At the r2SCAN+U level, spinel zinc ferrite shows a bulk modulus B<sub>0</sub> of 184 GPa. Measurements on it find a bulk modulus of 174 GPa (powder, synchrotron X-ray diffraction in He or Ne).
At the a search for hops corrected in HSE06 (with a learned potential, which alone relaxed some or all structures) level, AlTaO<sub>4</sub> (aluminum tantalate) (Pbcn) (ion: O, by: vacancy, directions: 3) (remark: here with no correction for the supercell's size) shows a HSE06 migration energy for three-dimensional vacancy-mediated O diffusion of 1.97 eV.
According to r2SCAN+rVV10, PtC8S4F12 (P21/c) has a total magnetic moment per atom of 0.00 μB/atom.
According to band alignment in G0W0 (on r2SCAN's bands), a Li<sub>4</sub>Hf<sub>3</sub>S<sub>8</sub>(0001) slab (R-3m) has an ionisation potential of the most stable crystal face from one-shot GW of 4.84 eV and a G0W0 electron affinity of 2.96 eV.